According to r²SCAN+U, trigonal H₂Mg₃O₉V₂ (P-3m1) has a calculated Eg (direct) of 3.70 eV.

According to HSE06, rhombohedral GaO₆SbZn₂ (R3) has an E_form of -1.57 eV atom⁻¹.

At the r²SCAN+rVV10 level, rhombohedral NZr (R-3m) shows an intermediate-to-maximum principal plasma frequency ratio of 0.52, a solar absorptance αs (flat surface) of 49 %, a T_vis (daylight, 10 nm thick film) of 43 %, a plasmonic quality factor −ε1/ε2 at 633 nm of 0.00, an optical reflectivity at a wavelength of 633 nm of 53 % and a polarization contrast in reflectance at 633 nm of 25 points.

At the r²SCAN+rVV10 level, tetragonal OSTi (I4/m) (temperature: 300) shows a lattice contribution to the thermal conductivity at 300 K, maximized over direction (Boltzmann equation, r2SCAN functional) of 5.07 W/m·K, an isotropic average of the lattice thermal conductivity tensor at 300 K without isotopic disorder (phonon Boltzmann equation, r2SCAN meta-GGA) of 3.46 W/m·K, a relative weight of four-phonon processes in the scattering of heat-conducting phonons at 300 K (r2SCAN Boltzmann transport) of 11.0 %, a Λ at κ_cum/κL = 0.5 (r2SCAN phonon BTE, 300 K) of 20.4 nm, an a-axis lattice thermal conductivity at 300 K (r2SCAN, phonon BTE) of 2.64 W/m·K and a b-axis lattice thermal conductivity at 300 K from the Boltzmann transport equation with r2SCAN of 2.64 W/m·K.

According to r²SCAN, trigonal AsMnO₆Y (P312) has a calculated VBM–CBM gap of 2.86 eV.

At the r²SCAN+rVV10 level, the (10-10) trigonal SrI₂·6H₂O surface (P321) shows an E_surf of 0.25 J/m2.

At the r²SCAN+rVV10 level, the (0001) rhombohedral In₃Te₉Y₄ surface (R-3m) shows an E_surf of 0.14 J/m2.

At the r²SCAN level, tetragonal AuGa₈Mg₂ (P4/mmm) shows a crystallographic density Dx of 6.66 g cm⁻³, an energy relative to the most stable decomposition products of 119 meV atom⁻¹, an E_coh per atom of 2.73 eV atom⁻¹ and an electronic DOS g(EF) of 0.39 per eV per atom.

At the HSEsol level, monoclinic Ge₁₅S₈Se₂₈Si₃ (C2) shows a calculated VBM–CBM gap of 2.66 eV.

At the PBE0 level, cubic AcGaO₆SrTi (F-43m) shows a mean atomic volume of 12.0 Å3/atom.

According to an optimally tuned hybrid (PBE-based), Ga3AlN4 (Cm) has a tuned SR EXX fraction of 26.5 % and a second central moment of the Wannier function used in the tuning procedure of 1.39 Å².

At the HSE06 level, tetragonal MnN₂Si (P4₁2₁2) shows a calculated Eg (direct) of 4.28 eV.

According to HSE06, KNdF4 (P-6) (remark: 4f levels left out) has a calculated Eg (direct) of 9.33 eV and a calculated Eg (with SOC) of 9.30 eV.

According to r²SCAN, rhombohedral N₂ScY (R-3m) has a modulus of rigidity (G) of 140 GPa and a Young modulus of 336 GPa.

According to r²SCAN+rVV10, triclinic O₂₀SbV₇ (P1) has a modulus of rigidity (G) of 42 GPa and a Young modulus of 102 GPa.

According to r²SCAN, trigonal MgRh₃Zn₂ (P-3m1) has an E_form of -0.45 eV atom⁻¹.

At the r²SCAN+rVV10 level, monoclinic CrH₂O₄V (P2₁/c) shows a modulus of rigidity (G) of 109 GPa and a Young modulus of 277 GPa.

According to r²SCAN, tetragonal Ge₂Ta₂Tc₅ (I4/mmm) has a net magnetization of 0.00 Bohr magnetons per atom.

Experimentally, Ga2GeN4Zn (alloy, P63mc) has a band gap of 3.02 eV. According to HSE06, tetragonal Ga₂GeN₄Zn (I-42m) has a calculated Eg (direct) of 2.99 eV.

According to HSE06, pyrochlore Lu₂O₇Ti₂ has an ε_inf of 4.90, a wavenumber of the lowest optical phonon at the Γ point of -21 1/cm and a top of the phonon spectrum at Γ with the LO–TO correction applied of 815 1/cm.

According to G0W0 with spin-orbit coupling, monoclinic Ca₂MgTe₃ (P2/m) has a calculated VBM–CBM gap of 3.20 eV.

According to r²SCAN, orthorhombic S₃Sc₄ (Cmmm) has an E_form of -1.81 eV atom⁻¹.

At the HSE06 level, hexagonal Ga₂HgS₂ (P-6m2) shows a calculated Eg (direct) of 1.81 eV.

According to r²SCAN+U, with HSE06's ε∞, monoclinic B₆Fe₄O₁₃ (Cc) has a static relative permittivity of 6.7.